Q: What does r2SCAN+rVV10 give for Cl4 Na1 Tl1 Zn1 [P21/m]?
A: The volume is 25.8 Å³ per atom.

Task: estimate the r2SCAN+rVV10 result for Br8 Na1 Sc3 [Cmc21].
Answer: volume 28.1 Å³ per atom

Q: What does r2SCAN+rVV10 give for As1 Ba1 N1 Sr2 [P4/mmm]?
A: The volume is 27.9 Å³ per atom.

Q: What does DFT-r2SCAN give for Cd1 O6 Pd1 Te1 [P-31c]?
A: The volume is 12.4 Å³ per atom.

Task: estimate the r2SCAN+rVV10 result for Fe1 In2 S4 [I-42m].
Answer: volume 24.1 Å³ per atom

Task: estimate the DFT-r2SCAN result for Hf2Fe3Ir [P63/mmc].
Answer: volume 14.8 Å³ per atom

Task: estimate the r2SCAN+rVV10 result for BaAg6Cl12 [R-3].
Answer: volume 23.7 Å³ per atom

Q: What does DFT-r2SCAN give for Cd1 Eu2 Zn1 [P4/mmm]?
A: The volume is 27.7 Å³ per atom.

Task: estimate the r2SCAN+rVV10 result for MnCr2Te4 [Fd-3m].
Answer: volume 26.9 Å³ per atom

Task: estimate the DFT-r2SCAN result for AgP2 [P21/c].
Answer: volume 18.9 Å³ per atom
Experiment gives it a volume of 18.76 Å³/atom (diffraction).

Q: What does DFT-r2SCAN give for Li4TcO4 [P-1]?
A: The volume is 9.6 Å³ per atom.

Task: estimate the r2SCAN+rVV10 result for Ga2 Ni5 Te4 [P-3m1].
Answer: volume 17.6 Å³ per atom

Q: What does r2SCAN+rVV10 give for Cl5 Re1 [P21/c]?
A: The volume is 24.3 Å³ per atom.

Task: estimate the DFT-r2SCAN result for Ag1 Mg8 [I4/mmm].
Answer: volume 21.4 Å³ per atom

Q: What does DFT-r2SCAN give for YCo2As2 [P4/nmm]?
A: The volume is 15.5 Å³ per atom.

Task: estimate the DFT-r2SCAN result for Ag2 Mg1 Sn2 Sr1 [P-3m1].
Answer: volume 24.7 Å³ per atom